1. BeZnCd2Te4 [I-42m]: HSE06+D3 volume per atom 28.6 A^3/atom
2. Ga2Cs2Te5 [C2/c]: a learned potential, on slabs that it relaxed and DFT didn't area-weighted surface energy of the Wulff shape (MLIP-relaxed slabs, no DFT relaxation) 0.20 J/m², percentage area of the dominant form in the equilibrium habit, from slabs optimised with a machine-learned interatomic potential and not DFT 50 %, flatness of the equilibrium crystal shape from slabs relaxed with a machine-learning potential rather than DFT 1.05, equilibrium morphology elongation (slabs optimised with an ML potential, not with DFT) 2.46, Wulff particle sphericity Ψ (surface slabs relaxed by a machine-learning force field, not DFT) 0.84
3. Pt5Y3Se [Pmmn]: r²SCAN density ρ 12.39 g/cm³, decomposition energy ΔEd (compound minus competing phases) 149 meV atom⁻¹, crystal binding energy relative to isolated atoms 6.04 eV atom⁻¹, total density of states (TDOS) at EF 0.32 per eV per atom
4. Sc4SiTe3(10-1) [P2/c]: r²SCAN vacuum work function 3.53 eV
5. Ca6MnO8 [Fm-3m]: HSE06 formation energy per atom -2.77 eV atom⁻¹
6. GaPt6La2 [C2/m]: r²SCAN volume per atom 19.1 A^3/atom
7. Pt2Rh(103) [I4/mmm]: r²SCAN+rVV10 vacuum work function 5.52 eV
8. Ti9N7 [P-1]: r²SCAN volume per atom 10.6 A^3/atom
9. Cu5Sc3In2O10 [C2/m]: r²SCAN volume per atom 13.1 A^3/atom
10. SiAsH [P3m1]: r²SCAN G-modulus 16 GPa, Young's modulus of elasticity 38 GPa
11. ScNi4Ge [Cmmm]: r²SCAN net magnetization 0.00 μB/atom
12. Lu2Ge2O7 [P41212]: B3LYP calculated smallest direct gap 5.78 eV, density ρ 7.07 g/cm³, decomposition energy ΔEd (compound minus competing phases) 13 meV atom⁻¹
13. CsHf2Ge2As2 [I4/mmm]: r²SCAN+rVV10 average surface energy of the equilibrium crystal shape 0.73 J/m², largest {hkl} Wulff area fraction 46 %, Wulff shape flatness 2, elongation of the Wulff shape 1, Wulff shape sphericity Ψ 0.85, formation energy ΔEf for a 5 nm crystallite -0.601 eV atom⁻¹
14. ScLiSi [F-43m]: r²SCAN formation energy per atom -0.44 eV atom⁻¹
15. ThMo2O8 (thorium molybdate) [P4/nnc], (101) surface plane: r²SCAN valence band maximum below the vacuum level 8.00 eV
16. PtLa6I10 [P-1]: r²SCAN+rVV10 volume per atom 39.9 A^3/atom
17. Ta2O5 (tantalum pentoxide) [C2/m], Zr incorporated on the Ta sublattice: the study of a defect (r²SCAN, against HSE06's band edges, with one trapped carrier's self-interaction removed) dopant formation energy ΔEf at EF = E_VBM + Eg/2 0.30 eV
18. EuZn7Ni8C32N32 [I-42m]: r²SCAN (remark: the magnetic order is undecided) net magnetization 0.09 μB/atom
19. Mn2AlSi [I4/mmm]: r²SCAN volume per atom 12.9 A^3/atom
20. HfAl39N40 [Cm], neutral missing N atom, N-rich: r²SCAN energy of formation 3.89 eV
21. hexagonal bismuth phosphate [P3121]: r²SCAN volume per atom 15.3 A^3/atom; vs lab value: volume = 15.08 Å³/atom (diffraction)
22. TiAu2MgO4 [C2/m]: HSE06 calculated smallest direct gap 1.36 eV, calculated band gap including spin-orbit coupling 1.17 eV, density ρ 8.86 g/cm³, decomposition energy ΔEd (compound minus competing phases) 63 meV atom⁻¹
23. Ca2Mg7NiTe9 [R3m], (11-20) surface: the study of adsorption in HSE06 (starting from r²SCAN+rVV10's structures) ΔE_H* (HSE06) -0.82 eV
24. NiMgGe2O6(110) [C2/c]: r²SCAN E_surf 0.99 J/m²
25. La2Y2O4TeF2 [I4/mmm]: r²SCAN density ρ 5.96 g/cm³, decomposition energy ΔEd (compound minus competing phases) 43 meV atom⁻¹, crystal binding energy relative to isolated atoms 6.62 eV atom⁻¹
26. Rb6PtTe2 [Immm]: r²SCAN+rVV10 volume per atom 46.6 A^3/atom
27. NaY7C4 [P-6m2]: r²SCAN average surface energy of the equilibrium crystal shape 0.67 J/m², largest {hkl} Wulff area fraction 57 %, Wulff shape flatness 2.76, elongation of the Wulff shape 1, Wulff shape sphericity Ψ 0.76, formation energy ΔEf for a 5 nm crystallite -0.181 eV atom⁻¹
28. HfCl2 (hafnium dichloride) [R3m]: HSE06 calculated band gap 1.42 eV
29. Zn6As3Br2Cl(013) [I212121]: r²SCAN E_surf 0.31 J/m²
30. LiReO2F4 [P-421m]: HSE06 calculated smallest direct gap 5.01 eV
31. AlInCu2S4 [I-4]: r²SCAN high-frequency dielectric constant ε∞ (r2SCAN) 6.82
32. CoCuO2 delafossite, no spin: r²SCAN+U bulk elastic modulus 201 GPa